Formula; Symmetry; System; observed; Functional; Remark; Result
InAuZr; #216; fixed TiAuIn cell; -; MN12-SX; -; computed bandgap energy 0.99 eV
SrRu2O6; P-31m; +2.25% shear strain between [1-100] and [0001]; -; r2SCAN; -; "average distance from each atom to its closest neighbor 1.991 angstrom; minimum distance from Sr to its nearest neighbors 2.502 angstrom; longest Sr–X distance (X = first-shell neighbor) 2.570 angstrom"
GaPd2Al; #63; -; -; HSE06; -; cell volume per atom 14.4 A^3/atom
Li2LaNaCl6; #146; -; -; PBEsol; -; total (electronic + ionic) dielectric constant 9.0
PdPt5Si3; #38; -; -; LDA; -; computed bandgap energy 0.00 eV
TlGeSbCl6; #149; -; -; PBEsol; -; cell volume per atom 31.1 A^3/atom
half-Heusler sodium zinc antimonide; -; -; -; TPSSh; -; computed minimum direct band gap 0.683 eV
α-PbO2; Pbcn; +1% uniaxial strain along [100]; unstrained PbO2 (Pbcn): volume 13.49 Å³/atom (diffraction); r2SCAN; -; cell volume per atom 13.7 A^3/atom
TeAsCl; #186; -1.2% [1-100] uniaxial strain; -; PET-MAD-S 1.6+D3(BJ) (machine-learned potential); -; lowest optical phonon frequency at Γ (imaginary shown as negative) 27.16 cm^-1
AlRhF6; R-3; -; -; PET-OMAD-S (machine-learned potential); -; "polycrystalline shear modulus in the Voigt-Reuss-Hill approximation 44.79 GPa; Hill-averaged Young's modulus 104.0 GPa; maximum zone-centre phonon frequency ω_max of the modelled cell 649.3 cm^-1; RhF3–AlF3 mixing energy (R-3c endmembers as reference) 54.79 meV/atom; Poisson's ratio (Voigt–Reuss–Hill average) 0.161; vL (polycrystal) 4.982 km/s"
PdMnO2; R-3m; -; -; PBEsol; doubtful; "elastic constant C44 53.57 GPa; Poisson's ratio (Voigt–Reuss–Hill average) 0.330; vL (polycrystal) 6.210 km/s; transverse wave speed cT in a polycrystalline solid 3.127 km/s; Debye temperature from elastic constants 477.8 K"
Ga5CuO8; #216; -; -; LDA; -; "density of states within about 0.4 eV of the Fermi energy 0.463 states/eV per atom; spin polarization near the Fermi level -10.64 %; largest on-site spin moment 0.098 μ_B"